Computed values

BaNaP (space group P4/nmm, tetragonal) by r2SCAN -> volume per atom 28.4 Å^3/atom [observed: BaNaP (P-62m): volume = 28.37 Å³/atom (diffraction)]
TaOsAl (space group P4/nmm) by r2SCAN -> mean linear thermal expansion coefficient at 300 K within the full quasi-harmonic approximation (r2SCAN) 6.5 ppm/°C, r²SCAN fraction of the positive part of CTE(300 K) compensated by modes with γi < 0 0.0 %
MoY2O6 (space group I4_1/acd, tetragonal) by r2SCAN -> me* 4.27 m0
AgO (space group P42/mmc) by r2SCAN -> minimum plasma energy ħω_p over all directions 2.90 eV, resistivity–MFP product 17.8 10⁻¹⁶ Ω m², ρλ along the best axis 12.6 10⁻¹⁶ Ω m², ρλ figure of merit along the least favorable axis 22.4 10⁻¹⁶ Ω m², root-mean-square Fermi speed ⟨v_F²⟩^(1/2) 3.76 10⁵ m/s
2H-molybdenum(IV) selenide (space group P6_3/mmc, hexagonal) by r2SCAN+D4 -> E_form -0.75 eV/atom [observed: formation enthalpy = -234.2 kJ/mol, or -0.8091 eV/atom (powder, 298.15 K, fluorine-combustion calorimetry)]
α-hafnium nitride iodide by HSE06+D3 -> E_form -1.59 eV/atom
Tl3NbMo2S6 (space group P-62m) by vdW-DF3-opt2 -> magnetic moment 0.00 μB/atom
NaHg2O2I (space group P6222) by HSE06 -> theoretical direct gap Eg^dir 2.75 eV
TaBiS2 (space group P6_3/mmc, hexagonal) by r2SCAN+rVV10 -> volume per atom 21.5 Å^3/atom
Pb4Al2O7 (space group P-3m1) by G0W0@r2SCAN (with r2SCAN's spin-orbit coupling added) -> theoretical minimum direct band gap (G0W0+SOC) 3.96 eV, theoretical ΔEg (direct minus fundamental, SOC-corrected G0W0) 0.26 eV
RbLiGeO3 (space group P21) by r2SCAN -> mass per unit volume 3.83 g/cc, energy above the lowest-energy combination of other phases 49 meV per atom, energy of cohesion 4.42 eV/atom
Ga3MgBa2 (space group P6/mmm, hexagonal) by r2SCAN -> volume per atom 31.3 Å^3/atom
Zn4RbAs2P (space group P4/mmm, tetragonal) by HSE06 -> theoretical direct gap Eg^dir 0.59 eV
HfO(ClO2)2 (space group C2/m) by r2SCAN -> magnetic moment 0.00 μB/atom
marcasite-type osmium diphosphide (space group Pnnm, orthorhombic), temperature: 300, grain: 50 by r2SCAN -> r2SCAN BTE 4ph share of heat-carrying phonon scattering at T = 300 K 1 %, phonon mean free path at which the normalized cumulative κL reaches 0.5 (BTE with r2SCAN, T = 300 K) 172.8 nm, bulk-normalised phonon thermal conductivity κph/κph,bulk at grain size d = 50 nm and T = 300 K (r2SCAN) 32 %
SnK2Cl2F4 (space group I4/mmm, tetragonal) by r2SCAN -> volume per atom 23.2 Å^3/atom